cubic rubidium tantalate [#221] was studied in r²SCANh, where its theoretical smallest direct gap equals 3.78 eV, its theoretical Eg (with SOC) equals 3.17 eV, its mass per unit volume equals 8.02 g cm⁻³ and its decomposition energy ΔEd (compound minus competing phases) equals 28 meV/atom. spinel Y2CdS4 [#227] was studied in HSE06, where its theoretical smallest direct gap equals 2.10 eV. Within PBE, orthorhombic aluminum arsenate [#65] is found to have a theoretical smallest direct gap of 1.25 eV. Within HSE06, monoclinic CH3BF2 [#11] is found to have a theoretical smallest direct gap of 8.99 eV. Within HSE06, monoclinic Bi1 Lu1 Se3 [#11] is found to have a theoretical smallest direct gap of 2.37 eV. Within HSE06, cubic Ac1 Pt1 Sb1 [#216] is found to have a theoretical smallest direct gap of 0.06 eV. Within HSE06, LaOS [Cmce] is found to have a theoretical smallest direct gap of 3.07 eV, a mass per unit volume of 5.33 g cm⁻³ and a decomposition energy ΔEd (compound minus competing phases) of 3 meV/atom. Within HSE06, rhombohedral Pr1 Te2 Tl1 [#166] (remark: 4f levels left out) is found to have a theoretical smallest direct gap of 1.91 eV. When WO3 (monoclinic, P21/c) is measured, the band gap is 2.8 eV. WO3 [P21/c] was studied in r2SCAN, where its theoretical smallest direct gap equals 2.22 eV. tetragonal lead bromide iodide [#87] was studied in PBE, where its theoretical smallest direct gap equals 2.76 eV. Within r2SCAN, Mn2V3O8 [R-3] is found to have a theoretical smallest direct gap of 0.48 eV. Within HSE06, LiAuS [Cmme] is found to have a theoretical smallest direct gap of 2.74 eV. As measured, Ag2MoO4 (Fd-3m) has an optical gap of 3.38 eV (the highest of five samples, the lowest being 3.30 eV, at an unstated temperature, by diffuse reflectance, on a powder). spinel silver molybdate was studied in HSE06, where its theoretical smallest direct gap equals 3.60 eV. trigonal rubidium aluminum sulfate [#164] was studied in r²SCAN0, where its theoretical smallest direct gap equals 8.91 eV, its mass per unit volume equals 2.97 g cm⁻³ and its decomposition energy ΔEd (compound minus competing phases) equals 31 meV/atom. tetragonal Ba1 O6 Ra2 W1 [#87] was studied in HSE06, where its theoretical smallest direct gap equals 4.23 eV. tetragonal Cs1 F5 H4 [#82] was studied in HSE06, where its theoretical smallest direct gap equals 9.78 eV.